Simulation summary

potassium hexafluoroarsenate (F-43m) by HSE06, on the structure from r²SCAN+rVV10, of the electrons alone, at long wavelengths -> refractive index from the HSE06 hybrid functional 1.332, Δn (HSE06) 0.000
CaGeTe2 (R-3m) by HSE06, on the structure from r²SCAN, of the electrons alone, at long wavelengths -> refractive index from the HSE06 hybrid functional 3.374, Δn (HSE06) 0.451
otavite (CdCO3) (R-3c) by HSE06, on the structure from r²SCAN, of the electrons alone, at long wavelengths -> refractive index from the HSE06 hybrid functional 1.728, Δn (HSE06) 0.203 [expt.: refractive index 1.607 (calcite type, at 589 nm, along c)]
tin(IV) pyrophosphate (R-3) by HSE06, on the structure from r²SCAN+rVV10, of the electrons alone, at long wavelengths -> refractive index from the HSE06 hybrid functional 1.589, Δn (HSE06) 0.002
tungsten disulfide (P31m) by HSE06, on the structure from r²SCAN+rVV10, of the electrons alone, at long wavelengths -> refractive index from the HSE06 hybrid functional 3.990, Δn (HSE06) 2.075 [expt.: WS2 (P63/mmc): size of the birefringence 1.31 (roughly, optically negative, for light of 1,550 nm, by spectroscopic ellipsometry, on exfoliated multilayer flakes); WS2 (layered, uniaxial, P63/mmc): refractive index 2.44 (at 1550 nm, along c, spectroscopic ellipsometry)]
Rb4WRe2O12 (C2) by HSE06, on the structure from r²SCAN, of the electrons alone, at long wavelengths -> refractive index from the HSE06 hybrid functional 1.544, Δn (HSE06) 0.005
zinc-blende GeSi by HSE06, on the structure from r²SCAN+rVV10, of the electrons alone, at long wavelengths -> refractive index from the HSE06 hybrid functional 3.501, Δn (HSE06) 0.000
zircon-type lutetium arsenate by HSE06, on the structure from r²SCAN, of the electrons alone, at long wavelengths -> refractive index from the HSE06 hybrid functional 1.807, Δn (HSE06) 0.114